Simulation summary

crystal & symmetry & experimental value & method & mean atomic volume [A^3/atom] \\
\hline
CsH & Pm-3m & CsH (Fm-3m): volume = 32.40 Å³/atom (diffraction) & r²SCAN+rVV10 & 26.6 \\
Bi2Mg4O9 & Pbcn & - & r²SCAN & 11.6 \\